1. Pd3Co4Fe7 in P4/mmm: PET-OMat-S (machine-learned potential) cell volume per atom 12.5 Å^3/atom
2. A15 Nb3Sb, biaxially strained by -2% in the (111) plane: PET-OMat-S (machine-learned potential) cell volume per atom 18.5 Å^3/atom [measured: unstrained Nb3Sb (Pm-3n): volume 18.19 Å³/atom (diffraction)]
3. Ag4LiSb2 in R-3m: PBE cell volume per atom 20.8 Å^3/atom
4. α-LiAlO2 in R-3m, +1% biaxial strain in the (0001) plane: PET-OMat-S (machine-learned potential) cell volume per atom 8.4 Å^3/atom [measured: unstrained LiAlO2 (P41212): volume 10.43 Å³/atom (345 K, diffraction)]
5. Al3CuNiPt in P3m1: MACE-MPA-0 (machine-learned potential) cell volume per atom 13.2 Å^3/atom
6. cubic Laves phase Co2Y in Fd-3m: MACE-MPA-0 (machine-learned potential) cell volume per atom 15.4 Å^3/atom [measured: volume 15.65 Å³/atom (diffraction)]
7. Al4PAs3 in I-42m: PBE cell volume per atom 22.8 Å^3/atom
8. ReMo3S8 in Imm2, biaxially strained by -1.5% in the (010) plane: PBE+D3(BJ) cell volume per atom 16.8 Å^3/atom
9. NiPt3Ge2Si2 in Pm: PBE cell volume per atom 15.4 Å^3/atom
10. alpha-GeSe in Pnma: LDA cell volume per atom 21.9 Å^3/atom [measured: volume 22.57 Å³/atom (diffraction)]
11. KTlAl2Cl8 in Cmmm: vdW-DF-cx cell volume per atom 25.5 Å^3/atom
12. Au4NF in P-43m, at 5 GPa: PW91 cell volume per atom 18.2 Å^3/atom
13. GaAl3N4 in Cm, -2.25% biaxial strain in the (001) plane: LDA cell volume per atom 10.1 Å^3/atom
14. pyrite-type SiP2: revTPSS cell volume per atom 15.4 Å^3/atom [measured: volume 15.36 Å³/atom (diffraction)]
15. TeMoO6 in P4/mmm: PBE (remark: doubtful) cell volume per atom 14.0 Å^3/atom
16. Sc2Y3AlN6 in P2/m: PBE cell volume per atom 12.7 Å^3/atom
17. BiNaK2F6 in P4/mmm: PBEsol cell volume per atom 18.7 Å^3/atom
18. Al4AsPSb2 in P1: PBE cell volume per atom 25.9 Å^3/atom
19. Li2AgGe in Fm-3m: LDA cell volume per atom 13.9 Å^3/atom [measured: Li2AgGe (R-3m): volume 15.20 Å³/atom (150 K, diffraction)]
20. Rb in P1: PBE cell volume per atom 91.1 Å^3/atom [measured: Rb (Im-3m): volume 88.37 Å³/atom (77 K, diffraction)]
21. TiBaO3 in Amm2: SevenNet-0 (machine-learned potential) cell volume per atom 13.6 Å^3/atom [measured: volume 12.87 Å³/atom (diffraction)]
22. Co3Ti3Ge2Si in P-6, biaxially strained by +1% in the (0001) plane: PBEsol cell volume per atom 13.2 Å^3/atom
23. Zn4Te3Se in Pm-3m: SevenNet-0 (machine-learned potential) cell volume per atom 22.8 Å^3/atom
24. MoWO6 in P21/m, at 8 GPa: LDA cell volume per atom 13.1 Å^3/atom
25. Cu2InAlSe4 in I-4, -1.5% uniaxial strain along [100]: PET-OMat-S (machine-learned potential) cell volume per atom 23.6 Å^3/atom
26. MgO in F-43m: WC cell volume per atom 12.2 Å^3/atom [measured: MgO (Fm-3m): volume 9.35 Å³/atom (300 K, diffraction)]
27. CuPtLi in Imma: PBE cell volume per atom 15.2 Å^3/atom
28. Sn3Ge5 in P-43m: PBE cell volume per atom 28.4 Å^3/atom
29. LuGa2AlO6 in Cm: PBEsol+D3(BJ) cell volume per atom 11.3 Å^3/atom
30. akimotoite (MgSiO3) in R-3: PBE cell volume per atom 9.0 Å^3/atom [measured: volume 8.75 Å³/atom (diffraction)]
31. Ni2IrSi6 in Immm: optB86b-vdW cell volume per atom 14.0 Å^3/atom
32. NiLaB2 in P41: PBE cell volume per atom 15.3 Å^3/atom